Pt₄Zn (I4/m) | r2SCAN+D3(BJ) | average volume per atom: 15 Å3/atom
alpha-SnS (Pnma), at 4.5 GPa | r²SCAN | average volume per atom: 23 Å3/atom [measured: SnS (Pnma) at ambient pressure: volume = 24.31 Å³/atom (diffraction)]
Co₃Si (P6₃/mmc) | LDA | average volume per atom: 10 Å3/atom
Nb4VMo (P-3m1) | r2SCAN+SOC | average volume per atom: 17 Å3/atom
Mn₆FeCoNi₄ (I4/mmm) | PET-OMat-S (machine-learned potential) | average volume per atom: 12 Å3/atom
MgTiCuZn (F-43m) | vdW-DF3-opt1 | average volume per atom: 15 Å3/atom
ordered In₀.₅Al₁.₅Ru (P4/mmm) | r²SCAN | average volume per atom: 15 Å3/atom
Ga₅AlP₂As₄ (R3) | SCAN+rVV10 | average volume per atom: 22 Å3/atom
ordered CsRb₀.₅K₀.₅ClF (P2/m) | r2SCAN+D3(BJ) | average volume per atom: 32 Å3/atom
MgLaCo2P2 (P-3m1) | BEEF-vdW | average volume per atom: 16 Å3/atom
Rh₃PtAl₄ (Pmmm), at 3 GPa | BEEF-vdW | average volume per atom: 14 Å3/atom
wurtzite GaP (P63mc), -1.5% biaxial strain in the (10-10) plane | optB88-vdW | average volume per atom: 20 Å3/atom [measured: unstrained GaP (F-43m): volume = 20.24 Å³/atom (diffraction)]
Mn5Pb (Cmmm) | PBEsol | average volume per atom: 13 Å3/atom
LaPdSiN (P4/nmm) | optB88-vdW | average volume per atom: 17 Å3/atom
TiPdGe (P-62m) | SOGGA | average volume per atom: 15 Å3/atom [measured: volume = 15.52 Å³/atom (293 K, diffraction)]
Ti₂AlN MAX phase, (0001) in-plane biaxial strain of +0.5% | MS-B86bl | average volume per atom: 13 Å3/atom